When KLiZnTe2 (P3m1) is calculated with WC, the calculated E_gap is 0.71 eV.
We ran HSE06 on LaGaSe2 (Pmn21) and found that its calculated E_gap is 2.18 eV.
When ordered ZnSe0.5Te0.5 (R3m) is calculated with r2SCAN0, the calculated E_gap is 2.49 eV. Experimentally, ZnSe0.5Te0.5 (alloy, F-43m) has a band gap of 2.12 eV.
We ran HSE06 on Mg2LaCdP3 (P63/mmc) (on the lattice of Mg2LaZnP3) and found that its calculated E_gap is 0.52 eV.
We ran HSE06 on AgVF6 (C2/m) (-1% uniaxial strain along [010]) and found that its calculated E_gap is 2.11 eV.
When rutile-type calcium chloride is calculated with TASK, the calculated E_gap is 7.27 eV. When CaCl2 (Pnnm) is measured, the band gap is 10.5 eV (single crystal, XPS and quantum yield).
We ran rev-vdW-DF2 on BaSr3Cu4Sb4 (C2/m) and found that its calculated E_gap is 0.00 eV.
We ran r2SCAN on YPb2 (Cmcm) (+1.5% biaxial strain in the (100) plane) and found that its calculated E_gap is 0.00 eV.
When Al5N2P2Sb (R3m) (+2.25% uniaxial strain along [11-20], other dimensions held) is calculated with HSE12s, the calculated E_gap is 0.00 eV.
When Ti2CdC (P63/mmc) is calculated with PBEsol, the calculated E_gap is 0.00 eV.
When Pt2B (P63/mmc) (+1.12% shear strain between [0001] and [11-20]) is calculated with r2SCAN, the calculated E_gap is 0.00 eV.
We ran PBEsol on antiperovskite manganese copper nitride (Pm-3m) (remark: not the ground state) and found that its calculated E_gap is 0.00 eV.
When Pd3InSnBi (R3) is calculated with LDA, the calculated E_gap is 0.00 eV.
We ran LDA (VWN) on tantalum ditelluride (TaTe2) (P63/mmc) (on the lattice of VTe2) and found that its calculated E_gap is 0.00 eV. Experimentally, unstrained TaTe2 (C2/m) has a band gap of 0 eV (metallic, no gap).
When MgCu2Ga (P4/mmm) (+1.2% shear strain between [100] and [001]) is calculated with HSE06, the calculated E_gap is 0.00 eV.
We ran HSE06 on Ba2TaSnO6 (P4/mmm) (-1.5% uniaxial strain along [110]) and found that its calculated E_gap is 0.00 eV.
We ran PBEsol0+SOC on ordered Na2ZrSe1.5S1.5 (Cm) and found that its calculated E_gap is 2.44 eV.
We ran HSE06 on ordered In0.2Al0.8P0.2As0.8 (R3m) and found that its calculated E_gap is 1.51 eV.
When ordered GaP0.75Sb0.25 (Amm2) is calculated with optPBE-vdW, the calculated E_gap is 0.00 eV.
We ran r2SCAN on bismuth oxysulfide (Bi2O2S) (Pnnm) and found that its calculated E_gap is 1.23 eV.
We ran SCAN on CdZn2STe2 (Imm2) and found that its calculated E_gap is 1.01 eV.
When MgNb2O5 (Cmcm) is calculated with vdW-DF3-opt2, the calculated E_gap is 0.00 eV.
We ran r2SCAN+D3(BJ) on CaAl2S4 (R-3m) (+4.5% shear strain between [1-100] and [0001]) and found that its calculated E_gap is 2.27 eV. Experimentally, unstrained CaAl2S4 (Fddd) has a band gap of 4.83 eV (single crystal, 13 K, optical absorption).
When InAl2PAs2 (I-4m2) (-3% uniaxial strain along [110], other dimensions held) is calculated with HSE06, the calculated E_gap is 1.81 eV.
We ran HSE06 on NaBiSTe (R3m) and found that its calculated E_gap is 1.99 eV.
We ran HSE06 on Ca2Au3Si (R-3m) (on the lattice of Ca2Pd3Si) and found that its calculated E_gap is 0.00 eV.
When SmOsGe3 (I4mm) (on the lattice of LaOsGe3) is calculated with PBEsol+SOC, the calculated E_gap is 0.00 eV.
We ran HISS on Pb3SnSe4 (R-3m) (-3% biaxial strain in the (0001) plane) and found that its calculated E_gap is 0.00 eV.
We ran TASK on RbNCO (R3m) and found that its calculated E_gap is 7.31 eV.
We ran PBEsol+SOC on Zr2VGa3 (R-3m) and found that its calculated E_gap is 0.00 eV.
When orthorhombic bismuth metasilicate (Cmc21) (-1% biaxial strain in the (100) plane) is calculated with HISS, the calculated E_gap is 4.73 eV.
When orthorhombic iron disulfide is calculated with B1WC, the calculated E_gap is 2.23 eV.